DFT results

At the r2SCAN+D3(BJ) level, cubic MgTiF$_6$ in #225 shows a calculated largest gap near E$_F$ of 5.204 eV and a calculated electronic gap between occupied and empty levels of 5.204 eV.
According to rVV10, a W$_{\mathrm{Mo}}$ center in orthorhombic Mo$_2$ReSnS$_8$ in #44 (1-in-4 replacement) has a DOS within ~0.4 eV of E$_F$ of 0.136 states/eV per atom.
Experimentally, undoped MgSe (zincblende, F-43m) has a band gap of 4.0 eV. According to DD-RSH-CAM, a neutral Mg vacancy in NiAs-type MgSe in P63/mmc (36-atom cell) has a calculated largest gap near E$_F$ of 2.749 eV and a largest single-site spin moment (m$_{max}$) of 0.164 μ_B.
At the DFT-LDA level, a Cd$_{\mathrm{Zn}}$ center in rhombohedral Sc$_4$CoZnGa$_2$ in #166 (1-in-4 replacement) shows a DOS within ~0.4 eV of E$_F$ of 0.669 states/eV per atom, a spin polarisation in the vicinity of the Fermi level of 0.81 %, a M$_{tot}$ per cell of 1.282 μ_B and a largest single-site spin moment (m$_{max}$) of 0.547 μ_B.
At the r2SCAN+rVV10 level, a Te$_{\mathrm{Cu}}$ center in delafossite ScCuO$_2$ in #166 (1-in-7 replacement) (remark: doubtful: it includes the strain energy of another functional's geometry) shows a substitution energy E$_{sub}$ of 0.89 eV.
At the DFT (PBEsol) level, the (110) surface of tetragonal Mg$_3$Pd$_2$In in #123 (slab thickness = 6.6 Å) shows a surface formation energy of 1.05 J m-2.
At the GAM level, the (001) surface of monoclinic Ni$_2$PtF$_8$ in #12 (slab thickness = 12.5 Å) (remark: not the ground state) shows a net spin moment of 0.36 μB per atom.
According to DFT (r2SCAN), the (100) surface of tetragonal K$_3$NiO$_2$ in #136 (slab thickness = 9.0 Å) has a valence band maximum below the vacuum level of 1.82 eV.
Measurements on H4Al2Si2O9 (P1) find a volume of 9.67 Å³/atom (2 K, diffraction). According to rev-vdW-DF2, kaolinite H$_4$Al$_2$Si$_2$O$_9$ has a volume of 9.7 Å^3/atom.
At the hybrid DFT (HSE06) level, a Ge$_{\mathrm{Se}}^{0}$ center (site 3 of 5) in monoclinic Ge$_7$SSe$_5$Te in #8 (42 atoms per supercell, pure elements as reference) (remark: doubtful: it includes the strain energy of another functional's geometry) shows a defect formation enthalpy ΔH$_f$ of 1.54 eV.
According to BEEF-vdW, the (010) surface of monoclinic HgSn$_3$SbAs in #11 (slab thickness = 8.2 Å) has a workfunction of 4.38 eV.
At the HLE17 level, the (100) surface of tetragonal Na$_2$AgPO$_4$ in #121 (slab thickness = 12.1 Å) shows a valence band maximum below the vacuum level of 6.34 eV.